First-principles data

crystal; symmetry; case; theory; remark; result; lab value
CuAu7Ag2; C2; -; EAM (force field); -; V/N 16.4 Å³ per atom; -
Zr3Se2Te4; P-3m1; -; rVV10; -; V/N 29.5 Å³ per atom; -
HfRuCoGa; F-43m; -; PBEsol; -; lowest optical-branch frequency at the BZ center (negative for an imaginary mode) 182.2 cm⁻¹; -
ordered MgSe0.2Te0.8; I-4m2; lattice parameters set to Mg5STe4 values; r2SCAN; -; "mean nearest-neighbor separation 2.712 Å; mean distance d_avg of the 4 nearest atoms from the Se site 2.597 Å"; -
3R-tungsten(IV) sulfide; R3m; under +4.5% shear between [11-20] and [0001]; HSE06+D3; without LO-TO splitting; highest optical phonon frequency at Γ 457 cm⁻¹; WS2 (P63/mmc): highest zone-centre phonon = 438 cm⁻¹ (at 300 K, by infrared reflectance, on a pressed pellet)
ordered Ru5Si0.5Ge0.5; C2/m; -; OFR2; doubtful: it includes the strain energy of another functional's geometry; alloy formation enthalpy from the Cmmm parent compounds Ru5Si and Ru5Ge 1.595 meV/atom; -
TiRu2RhAl2; Cmmm; -; PBEsol; -; formation enthalpy -0.84 eV per atom; -
La2OSe2; Ibam; -; LDA; -; theoretical bandgap 0.39 eV; -
CuGaSeTe; I212121; ε_biax = +0.8% in the (100) plane; PBEsol0; -; theoretical bandgap 1.64 eV; CuGaSeTe (I-42d): band gap = 1.4 eV (film, optical transmittance and reflectance)
GePbN2O; Cm; -; r2SCAN; doubtful; m_h* (harmonic average over directions) 2.816 m_0; -
NaBaSF; P4/nmm; uniaxially strained by +3.6% along [001]; TM; -; V/N 22.4 Å³ per atom; -
MgLaAg2Zn2; P-3m1; -; WC; -; average DOS within approximately ±0.2 eV of the Fermi level 0.688 states/eV per atom; -